We ran r2SCAN with spin–orbit coupling on C₄H₂Cl₂N₄O₂ (C2/c) and found that its r2SCAN-calculated gap including spin-orbit effects is 2.67 eV.
We ran r2SCAN with spin–orbit coupling on ScPSe₃S (P1̄) and found that its r2SCAN-calculated gap including spin-orbit effects is 1.32 eV.
We ran r2SCAN with spin–orbit coupling on RbTl₃(SeO₄)₂ (P3̄m1) and found that its r2SCAN-calculated gap including spin-orbit effects is 3.58 eV.
When C₂H₅N₄O₃PZn (C2/c) is calculated with r2SCAN with spin–orbit coupling, the r2SCAN-calculated gap including spin-orbit effects is 4.81 eV.
We ran r2SCAN with spin–orbit coupling on Li₄RhNbO₆ (C2) and found that its r2SCAN-calculated gap including spin-orbit effects is 2.40 eV.
When RbSnS₄ (P2₁/c) is calculated with r2SCAN with spin–orbit coupling, the r2SCAN-calculated gap including spin-orbit effects is 1.77 eV. In the lab, RbSnS4 (phase not stated) shows a band gap of 2.16 eV.
We ran r2SCAN with spin–orbit coupling on Ba₂As₂Te₅ (P2₁) and found that its r2SCAN-calculated gap including spin-orbit effects is 0.39 eV.
When YBiTe₃ (P2₁/m) is calculated with r2SCAN with spin–orbit coupling, the r2SCAN-calculated gap including spin-orbit effects is 0.35 eV.
We ran r2SCAN with spin–orbit coupling on CsNaZnTe2 (C2/c) and found that its r2SCAN-calculated gap including spin-orbit effects is 2.32 eV.
When RbCaNbS4 (P21/m) is calculated with r2SCAN with spin–orbit coupling, the r2SCAN-calculated gap including spin-orbit effects is 2.36 eV.
When GaTc₃O₁₂ (R3c) is calculated with r2SCAN with spin–orbit coupling, the r2SCAN-calculated gap including spin-orbit effects is 3.73 eV.
We ran r2SCAN with spin–orbit coupling on InGa3Sb4 (P-43m) and found that its r2SCAN-calculated gap including spin-orbit effects is 0.00 eV. In experiments on Ga0.75In0.25Sb (alloy, F-43m), the band gap is 0.5 eV (polycrystal, 300 K, electrical and optical).
We ran r2SCAN with spin–orbit coupling on C₁₈H₁₆BrFO₂ (P1) and found that its r2SCAN-calculated gap including spin-orbit effects is 4.07 eV.
When B1 rubidium iodide is calculated with r2SCAN with spin–orbit coupling, the r2SCAN-calculated gap including spin-orbit effects is 4.23 eV. Experimentally, it has a band gap of 5.8 eV.
We ran r2SCAN with spin–orbit coupling on C23H38N2O (C2) and found that its r2SCAN-calculated gap including spin-orbit effects is 4.76 eV.
When NaNbAs₂O₇ (P1) is calculated with r2SCAN with spin–orbit coupling, the r2SCAN-calculated gap including spin-orbit effects is 3.44 eV.